MACE-MPA-0 (machine-learned potential) run on W3V in Fm-3m finished: volume = 15 Å³/atom
PET-OMat-S+D3(BJ) (machine-learned potential) run on Ac2O3 in P-3m1, pressure: 4 GPa finished: volume = 17 Å³/atom; vs experiment: Ac2O3 (P-3m1) at ambient pressure: volume = 18.16 Å³/atom (diffraction)
DFT-PBEsol run on Sr2CaSnO in P4/mmm finished: volume = 25 Å³/atom
DFT-PBEsol run on CdIn2SnO6 in R3, uniaxial strain ε = +3% along [1-100] (remark: doubtful) finished: static dielectric constant = 14
DFT-r2SCAN run on HfW4VN6 in P3m1 (remark: not the ground state; doubtful) finished: density of states within about 0.4 eV of the Fermi level = 0.577 states/eV per atom
PET-MAD-S 1.6 (machine-learned potential) run on RbLiTeCl6 in P312 finished: bulk modulus = 14 GPa
DFT-HSE06 run on ScPt2Pb in Fm-3m finished: volume = 19 Å³/atom
DFT-r2SCAN run on W5Cu in P4/mmm finished: resistivity times mean free path, ρλ (along c) = 10.95 10⁻¹⁶ Ω m²
DFT-PBEsol run on Ba2CaSnSe2S2 in P2/m finished: volume = 29 Å³/atom
rVV10 run on HfPtS2Se2 in P3m1 finished: theoretical band gap = 0.4 eV
DFT-r2SCAN run on LaYSe3 in Pnma (remark: doubtful: two programs disagree under PBEsol) finished: mean electron effective mass = 1.22 m_e
PET-MAD-S 1.6+D3(BJ) (machine-learned potential) run on fluorite-type SrCl2, -1.5% biaxial strain parallel to (001) finished: mean lattice thermal conductivity at 300 K = 3.671 W/(m K), lattice thermal conductivity across the c axis at 300 K = 3.670 W/(m K), lattice thermal conductivity along the c axis at 300 K = 3.671 W/(m K), mean lattice thermal conductivity at 300 K with a single isotope of each element = 3.704 W/(m K); vs experiment: unstrained SrCl2 (Fm-3m): thermal conductivity = 2.3 W/(m K) (300 K), thermal conductivity = 2.2074 W/(m K) (ceramic, 299.01 K, hot pressed with 3 vol% TiO2, corrected for TiO2 and radiation, radial heat flow)
DFT-r2SCAN run on CdScSe2 in R-3m finished: theoretical band gap = 0.0 eV
DFT-PBEsol run on TiCu2Ga in F-43m finished: lowest optical phonon at the zone centre (negative if imaginary) = 163.0 cm⁻¹, electron-phonon coupling constant λ = 0.380, electrons' mean free path at 300 K = 5.143 nm
DFT-r2SCAN run on Ru3Al2Si in P4/mmm, on the lattice of Co3Al2Si finished: theoretical band gap = 0.0 eV
DFT-r2SCAN run on TiCd2 in P4/nmm finished: Drude plasma energy (mean over directions) = 4.984 eV, Drude plasma energy (in the basal plane) = 5.315 eV, Drude plasma energy (along c) = 4.243 eV, resistivity times mean free path, ρλ (mean over directions) = 14.24 10⁻¹⁶ Ω m², resistivity times mean free path, ρλ (in the basal plane) = 13.18 10⁻¹⁶ Ω m², resistivity times mean free path, ρλ (along c) = 16.99 10⁻¹⁶ Ω m²
DFT-HSE06 run on InAlPAs in P3m1, [1-100]–[0001] shear strain: +1.5% finished: theoretical smallest direct gap = 1.706 eV
DFT-PBEsol run on L12 CrPd3 in Pm-3m, uniaxial strain ε = -0.5% along [001] finished: theoretical band gap = 0.0 eV
DFT-PBEsol run on In4AlP5 in I-4m2 (remark: doubtful) finished: mean electronic relative permittivity = 10.55, long-wavelength refractive index (mean over directions) = 3.248
DFT-PBEsol run on W5Pt in Cmmm finished: lowest optical phonon at the zone centre (negative if imaginary) = 49.57 cm⁻¹
DFT-HSE06 run on Co4P4SeS3 in R3 finished: theoretical band gap = 2.0 eV
vdW-DF3-opt1 run on Sn2SiGe2 in R3m (remark: doubtful: it includes the strain energy of another functional's geometry) finished: formation energy = 0.1 eV/atom
DFT-r2SCAN run on V3Zn in Pm-3n finished: density of states within about 0.2 eV of the Fermi level = 1.757 states/eV per atom, shear modulus (Hill average) = 35.90 GPa, Young's modulus (Hill average) = 100.9 GPa, elastic constant C11 = 265.2 GPa, elastic constant C12 = 134.0 GPa, elastic constant C44 = 23.41 GPa
DFT-HSE06 run on Ga2Al2N3As in P3m1, +3% biaxial strain in the (0001) plane, other dimensions held finished: density of states within about 0.2 eV of the Fermi level = 0.054 states/eV per atom, energy relative to the unstrained cell = 24.59 meV/atom, mean in-plane stress, positive in tension = 9.250 GPa
rSCAN run on HfSn3S3Se5 in P3m1 finished: theoretical band gap = 0.8 eV
DFT-r2SCAN run on Sc2Se3 in Immm, +1% uniaxial strain along [010] finished: lattice constant a = 3.825 Å, lattice constant b = 5.449 Å, lattice constant c = 11.86 Å, density = 4.389 g/cm³, mean distance to the nearest neighbour = 2.687 Å, shortest distance from Sc to its first shell of neighbours = 2.681 Å; vs experiment: unstrained Sc2Se3 (Sc2S3 type, orthorhombic, Fddd): density = 4.55 g/cm³ (298 K)
DFT-HSE06 run on Sr3Sn2O7 in Cmmm finished: theoretical smallest direct gap = 3.846 eV
DFT-PBEsol run on Ga2SbB2P5 in Cm finished: formation energy = -0.1 eV/atom
DFT (LDA) run on PdPtS4 in P2/m (remark: doubtful: it includes the strain energy of another functional's geometry) finished: energy of mixing from PdS2 and PtS2 in the P-3m1 structure = 9.098 meV/atom
DFT-PBEsol run on YLaRu2Sn2 in P4mm finished: lowest optical phonon at the zone centre (negative if imaginary) = 83.13 cm⁻¹, resistivity from phonons at 300 K (in the basal plane) = 61.83 μΩ cm, resistivity from phonons at 300 K (along c) = 70.66 μΩ cm, electron-phonon coupling constant λ = 0.389, electrons' mean free path at 300 K = 3.748 nm
PBEsol0 run on SiO2 in C2221, +3% uniaxial strain along [001] finished: theoretical smallest direct gap = 8.185 eV; vs experiment: unstrained SiO2 (P42/mnm): optical gap = 8.75 eV (single crystal, 290 K, optical absorption threshold)
DFT-HSE06 run on HfIn2Al in I-4m2 (remark: without LO-TO splitting) finished: highest zone-center phonon frequency = 218 cm-1